Simulation summary

| Crystal | Symmetry | System | expt. | Method | Remark | Theoretical bandgap [eV] |
|---|---|---|---|---|---|---|
| orthorhombic germanium diselenide | Fdd2 | - | GeSe2 (P21/c): band gap 2.74 eV (at an unstated temperature) | HSE06@PBE | - | 2.44 |
| rhombohedral ordered AlP0.5As0.5 | R3m | (11-20) slab, thickness t = 5.9 Å | - | HSE06@PBE | - | 1.05 |
| thallium(I) fluoride | - | two-dimensional (2D) nanosheet | - | revPBE | - | 3.74 |
| cubic silver | Fm-3m | (111) slab, thickness t = 7.2 Å | bulk Ag (Fm-3m): band gap 0 eV (a metal, no gap) | SCAN | - | 0.00 |
| hexagonal AlCu | P-6m2 | (11-20) slab, thickness t = 12.4 Å | bulk AlCu (C2/m): band gap 0 eV (metallic, no gap) | vdW-DF-cx | - | 0.00 |
| defect chalcopyrite cadmium indium telluride | - | - | band gap 1.15 eV (indirect) | PBE0 | - | 2.03 |
| Sn3GeTeS3Se4 | - | sheet | - | r²SCAN | - | 0.57 |
| orthorhombic ordered WSi1.5Ge0.5 | Amm2 | (010) slab, thickness t = 4.6 Å | - | r²SCAN | - | 0.00 |
| In3GaP2As2 | Cm | (010) surface, 4.2 Å film | - | HSE06@PBE | - | 2.28 |
| trigonal BaO9Sr2Ti3 | P3m1 | - | - | r2SCANh | - | 3.40 |
| rhombohedral BiSbTe3 | R3m | two-dimensional (2D) nanosheet, 3 monolayers | - | LDA | - | 0.36 |
| boron nitride | - | two-dimensional (2D) nanosheet | - | HSE06 | - | 5.62 |
| orthorhombic Cs4S2SnTe2 | Cmm2 | - | - | HSE06 | - | 2.46 |
| MnPtS4 | P2/m | sheet, 1 layer | - | r²SCAN | - | 0.95 |
| TiO2 | P3221 | (10-11) surface, 7.8 Å film | bulk TiO2 (anatase, I41/amd): band gap 3.2 eV (bulk) | PBEsol | - | 3.41 |
| lead selenide | - | thin film exposing the (001) face, slab thickness of about 9 Å | - | PBEsol | - | 0.68 |
| orthorhombic PbS2Sn | Pmc21 | - | PbS2Sn (Pnma): optical gap 1.05 eV | HSE06@PBE | - | 1.47 |
| α-SnSe | Pnma | - | band gap 0.92 eV (orthorhombic GeSe-type) | HSE06 | doubtful: the step to a band edge, which was taken from another method's bands, may not hold here | 1.10 |
| Ga3Al3AsP5 | Cm | - | - | r²SCAN | - | 1.79 |
| IrRu | - | thin film exposing the (0001) face, film thickness ca. 9 Å, {0001} surface in the underlying hexagonal setting, Ag substitution at the outermost Ir positions | - | r²SCAN | - | 0.00 |
| 1T-niobium diselenide | - | - | NbSe2 (2H, P63/mmc): band gap 0 eV (a metal, no gap) | PBE+D3(BJ) | - | 0.00 |
| orthorhombic calcium chloride | Pnnm | - | band gap 10.5 eV (single crystal, XPS and quantum yield) | GW (G0W0 from PBE) | - | 8.56 |
| monoclinic NbO5V | Cm | (010) slab, thickness t = 5.5 Å | - | HSE06 | - | 3.31 |
| trigonal potassium hexafluoroplatinate(IV) | P-3m1 | (10-10) slab, thickness t = 20.4 Å | - | HSE06@PBE | - | 4.60 |
| monoclinic ordered GeS0.25Se0.25Te0.5 | Pm | two-dimensional (2D) nanosheet, layer count 1 | - | HSE06@PBE | - | 1.16 |
| NbO4Ti | - | thin film exposing the (100) face, thickness ≈ 10 Å, indexed as {110} in the underlying tetragonal cell, Se substituted for the outermost O | - | AM05 | - | 0.00 |
| BaSn5 | - | thin film exposing the (11-20) face, ca. 8 Å thick, outermost tin exchanged for gold | - | LDA | - | 0.00 |
| monoclinic bismuth antimonide | P2/m | - | - | HSE06 | - | 0.00 |
| wurtzite silicon carbide | - | (11-20) slab, 7.7 Å film with H-terminated surfaces | bulk SiC (2H, P63mc): band gap 3.2 eV | HSE06@PBE | - | 4.05 |
| OsSe2 | Pnnm | - | - | r²SCAN | - | 0.46 |
| hexagonal germania | P63/mmc | - | GeO2 (rutile, P42/mnm): band gap 4.68 eV (10 K, optical absorption) | HSE06 | - | 4.93 |
| cubic ordered ZnSe0.25S0.75 | P-43m | - | - | HSEsol | - | 2.76 |